First-principles data

Within r2SCAN, RuRhAl2 [P4/mmm] is found to have a volume of 13.2 Å³/atom.

Sr2YFe3O8 [P4/mmm] was studied in r²SCAN+U, where its volume equals 12.5 Å³/atom. In experiments on it, the volume is 12.52 Å³/atom (diffraction).

the Mn2CoGa(100) surface [P4_2/mnm] was studied in r2SCAN, where its work function equals 4.28 eV.

ZnAlPO [P2] (no spin) was studied in r²SCAN+rVV10, where its volume equals 15.1 Å³/atom.